Computed values

According to DFT-PBE, alpha-lithium aluminate (R-3m) (under 3 GPa pressure) has a V/N of 8 A^3/atom. Experiment gives LiAlO2 (P41212) at ambient pressure a volume of 10.43 Å³/atom (345 K, diffraction).

At the PET-OMAD-S (machine-learned potential) level, CrB-type scandium monosilicide shows a V/N of 18 A^3/atom.

At the DFT (LDA) level, zinc-blende beryllium sulfide (uniaxial [111] strain of +1.6%) shows a V/N of 14 A^3/atom.

At the PET-OMAD-S (machine-learned potential) level, YCo3B2 (P6/mmm) shows a V/N of 11 A^3/atom. Experiment gives it a volume of 11.11 Å³/atom (diffraction).

According to LAK, L12 Ti3Al (Pm-3m) has a V/N of 17 A^3/atom. Experiment gives Ti3Al (P63/mmc) a volume of 16.72 Å³/atom (300 K, diffraction).

At the PET-OMAD-S+D3(BJ) (machine-learned potential) level, zinc-blende gallium phosphide (F-43m) shows a V/N of 20 A^3/atom. In experiments on it, the volume is 20.24 Å³/atom (diffraction).

At the DFT-PBE level, TaTiC2 (P4/mmm) shows a V/N of 11 A^3/atom.

According to PET-OMAD-S (machine-learned potential), niobium (Nb) (Im-3m) (under 3 GPa pressure) has a V/N of 17 A^3/atom. Experimentally, Nb (Im-3m) at ambient pressure has a volume of 18.56 Å³/atom (diffraction).

At the r²SCAN+rVV10 level, gallium antimonide-I (uniaxial [001] strain of +1%) shows a V/N of 29 A^3/atom.

At the DFT-PBEsol level, CuAu-ordered Ga0.5Al0.5As (P-4m2) shows a V/N of 23 A^3/atom.

At the PET-OMat-S+D3(BJ) (machine-learned potential) level, cubic cadmium telluride (F-43m) shows a V/N of 35 A^3/atom. Measurements on it find a volume of 34.01 Å³/atom (diffraction).

According to DFT-PBEsol, AlB2-type yttrium diboride (P6/mmm) (under 8 GPa pressure) has a V/N of 11 A^3/atom. In the lab, YB2 (P6/mmm) at ambient pressure shows a volume of 12.12 Å³/atom (diffraction).